DFT results

SG4 gives Br substituting for C in 2H-SiC (P63mc) (1 in 36) a ΔE_sub of 7.3 eV.

MACE-MPA-0 (machine-learned potential) predicts that Ge substituting for Al in ScFe₂Al₄ (I4/mmm) (1 in 16) has a ΔE_sub of 0.0 eV.

r²SCAN+rVV10 predicts that MgMnTeO₆ (P312) (remark: not the ground state) has a largest on-site spin moment of 2.604 Bohr magnetons.

DFT (r2SCAN) predicts that the (100) surface of SrV₃O₈ (C2/m) (8.6 Å film) has a magnetic moment of 0.1 μB per atom.

PET-MAD-S 1.6 (machine-learned potential) predicts that Br substituting for S (site 2 of 7) in Ta3WS7Se (Cm) (1 in 21) (remark: doubtful: it includes the strain energy of another functional's geometry) has a ΔE_sub of -0.1 eV.

DFT (PBEsol) predicts that Ra₂ZrSnO₆ (Fm3̄m) has a calculated largest Eg near the Fermi energy of 3.842 eV and a calculated occupied-unoccupied gap of 3.842 eV.

HISS gives a neutral vacancy on the Si sublattice in Sc₂Co₂Si (P1̄) (30-atom cell) (remark: doubtful: the average over energy may be far from the value at the Fermi level itself, and can even change the other way) a mean density of states in a window of roughly ±0.4 eV centred on EF of 0.467 states/eV per atom.

MACE-MPA-0 (machine-learned potential) predicts that Ni substituting for Si in β-ZrSi (Cmcm) (1 in 12) has a ΔE_sub of 0.6 eV.

MACE-MPA-0 (machine-learned potential) predicts that Zr₂Mo₂SiGe (P2₁/m) has an arithmetic mean of the Voigt and Reuss shear moduli of 99.50 GPa, a polycrystalline Young's modulus (Hill) of 252.6 GPa, a highest Γ-point phonon frequency of the simulation cell of 356.6 cm^-1, a ZrMoSi–ZrMoGe mixing energy (Pnma endmembers as reference) of -3.188 meV per atom, a VRH Poisson's ratio of 0.269 and a longitudinal wave velocity of the polycrystalline aggregate of 6.439 km s⁻¹.

HISS+SOC gives a film with its surfaces parallel to the (110) planes of MgYAuCu (about 7 Å thick, with Li for the outermost Au) (remark: doubtful) a mean density of states in a window of roughly ±0.2 eV centred on EF of 0.524 states/eV per atom.

DFT (LDA) gives the (001) surface of Sc₂Ge (P4/nmm) (14.8 Å film) a mean density of states in a window of roughly ±0.2 eV centred on EF of 0.770 states/eV per atom.

r²SCAN+rVV10 predicts that the (112̄0) surface of Rh₄Co (R3̄m) (5.3 Å film) has a vacuum work function of 4.6 eV.

PBEsol+D3 gives Sb₄SiS₈ (F4̄3m) a CBM effective mass of 0.31 m_e.

DFT (r2SCAN) predicts that the (010) surface of Nb₃MoRu₂ (Cmmm) (13.4 Å film) has a mean NN distance of 2.692 Å, a height difference between the highest and lowest nuclei in the film of 11.28 Å and a shortest nearest-neighbor distance of 2.596 Å.

hybrid DFT (HSE06) gives PuRu2Si2 (I4/mmm) a mean density of states in a window of roughly ±0.2 eV centred on EF of 0.368 states/eV per atom, a spin polarization near the Fermi level of -0.19 % and a largest on-site spin moment of 4.849 Bohr magnetons.

BEEF-vdW predicts that a neutral vacancy on the Ta sublattice in TiTaNb (P3m1) (27-atom cell) has a mean density of states in a window of roughly ±0.4 eV centred on EF of 1.468 states/eV per atom.

r²SCAN+rVV10 gives the (110) surface of KTaN₂ (I4̄2d) (6.1 Å film) an IP of 3.6 eV.

DFT (PBEsol) gives the (100) surface of AgCuF₃ (Pnma) (8.3 Å film) a mean NN distance of 1.986 Å and a height difference between the highest and lowest nuclei in the film of 7.362 Å.

hybrid DFT (HSE06) gives a neutral vacancy on the Ir sublattice (site 1 of 3) in Ir₅AuZn₆ (Immm) (24-atom cell, from the pure elements) (remark: doubtful: it includes the strain energy of another functional's geometry) a formation energy E_f of 0.4 eV.

WC predicts that the (0001) surface of ZrTi₆Ge₄ (R3̄m) (14.0 Å film) (remark: doubtful: it includes the strain energy of another functional's geometry) has an E_surf of 2.0 J/m2.

optB88-vdW gives Ru₂GeSi (P2₁) (remark: doubtful: the gap is so narrow that the bands may be crossed or inverted) a calculated Eg (direct) of 0.281 eV. When RuSi0.5Ge0.5 (alloy, P213) is measured, the band gap is 0.2 eV (electrical transport).

DFT (r2SCAN) predicts that the neutral O self-interstitial in GdSiO (C2/m) (24-atom cell, from the pure elements) has a formation energy E_f of -4.4 eV.

BEEF-vdW gives Fe₄Ni (R3̄m) a magnetic moment of 2.2 μB per atom. As measured, Fe0.8Ni0.2 (alloy) has a saturation moment per atom of 2.22 μB.

PBEsol+D3(BJ) predicts that a film with its surfaces parallel to the (100) planes of Sr₂ZnPAs (about 14 Å thick (on the ordered crystal's own axes)) has an IP of 3.1 eV.

DFT (PBEsol) predicts that the (101) surface of Sr3Co2O4Cl2 (I4/mmm) (3.8 Å film) has a vacuum work function of 4.6 eV.

r²SCAN+SOC gives a neutral vanadium-on-Ru antisite in V₇Ru (Im3̄m) (32-atom cell, Ru-rich) (remark: doubtful: it includes the strain energy of another functional's geometry) a formation energy E_f of 1.5 eV.

hybrid DFT (HSE06) predicts that the (001) surface of VOF (P4₁2₁2) (7.6 Å film) has a calculated band gap of 2.1 eV.

MS-PBEl gives neutral C in an interstitial position in GdFe₂ (Fd3̄m) (24-atom cell, Fe-rich) (remark: doubtful: it includes the strain energy of another functional's geometry) a formation energy E_f of 0.3 eV.

SOGGA predicts that the (112̄0) surface of Ti₂PtNiAl₂ (P6̄m2) (8.7 Å film) has a calculated band gap of 0.0 eV.

DFT (PBEsol) predicts that Mg substituting for Mn in Mn₂B (I4/mcm) (1 in 16) (remark: doubtful) has a mean density of states in a window of roughly ±0.4 eV centred on EF of 0.909 states/eV per atom, a spin polarization near the Fermi level of 5.95 %, a total spin magnetic moment of the cell of 3.439 Bohr magnetons and a largest on-site spin moment of 0.983 Bohr magnetons.

DFT (PBEsol) gives Sc₃SnS₂ (C2/m) a mean density of states in a window of roughly ±0.4 eV centred on EF of 0.564 states/eV per atom.

rev-vdW-DF2 predicts that Cd substituting for Au in SrAuSi (P6̄m2) (1 in 8) (remark: doubtful: it includes the strain energy of another functional's geometry) has a ΔE_sub of 1.0 eV.